DFT results

formula	symmetry	theory	calculated smallest direct gap [eV]	expt.
In3GaP4	P3m1	DFT-LDA	0.324	In0.75Ga0.25P (P63mc): band gap = 1.6 eV (nanostructure, 10 K, photoluminescence assigned to band-to-band emission)